{"compound": "orthorhombic Ag1 H4 Tl3", "space_group": "Imm2", "method": "WC", "volume [Å³/atom]": 16.5}
{"compound": "trigonal Al4 Cu1 Ni1", "space_group": "P-3m1", "method": "DFT-PBEsol", "volume [Å³/atom]": 14.0}
{"compound": "monoclinic O4 W1 Y1", "space_group": "C2/c", "method": "DFT-PBEsol", "volume [Å³/atom]": 11.9}
{"compound": "monoclinic Cl2 I1 K1", "space_group": "C2/c", "method": "DFT (LDA)", "volume [Å³/atom]": 33.8, "lab value": "Cl2 I1 K1 (P21/c): volume = 33.47 Å³/atom (diffraction)"}
{"compound": "YSc2GaC", "space_group": "P4/mmm", "method": "HSEsol", "volume [Å³/atom]": 19.1}
{"compound": "Cd2ZnHg5S2Te6", "space_group": "Cm", "method": "SOGGA11", "volume [Å³/atom]": 34.9}
{"compound": "monoclinic Ca1 S2 Y1", "space_group": "C2/m", "method": "r²SCAN+SOC", "volume [Å³/atom]": 21.9}
{"compound": "rhombohedral Bi3 In3 S1 Se7", "space_group": "R3m", "method": "PET-OMAD-S (machine-learned potential)", "volume [Å³/atom]": 29.5}
{"compound": "cubic Au2 Mn1 Zn1", "space_group": "Fm-3m", "method": "DFT-PBEsol", "volume [Å³/atom]": 15.4}
{"compound": "triclinic Cl2 K1", "space_group": "P-1", "method": "PET-MAD-S 1.6 (machine-learned potential)", "volume [Å³/atom]": 32.1}
{"compound": "Cs3H2F", "space_group": "I4/mmm", "method": "DFT-PBEsol", "volume [Å³/atom]": 28.6}
{"compound": "Lu3NiGa2In2Ge", "space_group": "Amm2", "method": "DFT (r2SCAN)", "volume [Å³/atom]": 19.7}
{"compound": "rhombohedral Be1 Cl6 Ge1 K1 Na1", "space_group": "R3", "method": "hybrid DFT (HSE06)", "volume [Å³/atom]": 29.4}
{"compound": "tetragonal Ca1 Ni4 Sn2", "space_group": "I4/mcm", "method": "CHGNet 0.3.0 (machine-learned potential)", "volume [Å³/atom]": 16.6}
{"compound": "tetragonal Cu2 O2 Se2 Sr2 Zn1", "space_group": "I4/mmm", "method": "DFT (r2SCAN)", "volume [Å³/atom]": 16.8}
{"compound": "tetragonal In2 Sb1 Ti5", "space_group": "I4/mmm", "method": "DFT-PBEsol", "volume [Å³/atom]": 17.8}